HfS2, sheet; LDA; average distance from each atom to its closest neighbor: 2.511 angstrom; distance between the outermost atomic planes: 2.877 angstrom; a: 3.564 angstrom; ⟨d_NN⟩ (S site, 3-fold coordination): 2.511 angstrom
Sn3SrBa2O9 (Cmmm); MACE-MPA-0 (machine-learned potential) (remark: without LO-TO splitting); highest Γ-point phonon frequency: 695 cm^-1
La (Im-3m), at 4 GPa; PBE; volume per atom: 34.6 A^3/atom [experiment: La (Fm-3m) at ambient pressure: volume = 37.30 Å³/atom (diffraction)]
Hf2TaNbC4 (C2/m), +1.5% biaxial strain in the (001) plane; MACE-MPA-0 (machine-learned potential); volume per atom: 12.1 A^3/atom